- GeSi₂C₂Sn (space group P3m1, no. 156), +1.5% (0001) biaxial strain: optB88-vdW calculated bandgap energy 0.00 eV
- bcc elemental iron: PET-OMat-S (machine-learned potential) compression modulus 122 GPa [observed: bulk modulus 160 GPa (bcc)]
- chalcopyrite CuGaS2 (space group I-42d): PET-OMAD-S (machine-learned potential) V/N 18.3 A^3/atom [observed: volume 18.75 Å³/atom (diffraction)]
- B₅AlP₄As₂ (space group Cm, no. 8): GFN1-xTB (tight binding) compression modulus 134 GPa
- ScAlN₂ (space group P4̄m2, no. 115): MACE-MPA-0 (machine-learned potential) V/N 12.5 A^3/atom
- PtAg₃ (space group Pm3̄m, no. 221): PET-OMat-S (machine-learned potential) V/N 17.0 A^3/atom
- MoSn₂ (space group P6₂22, no. 180): r²SCAN V/N 19.5 A^3/atom
- PdCuSn₈ (space group C222, no. 21), +2.4% [100] uniaxial strain: r2SCAN+rVV10 density of states within about 0.2 eV of the Fermi energy 0.389 states/eV per atom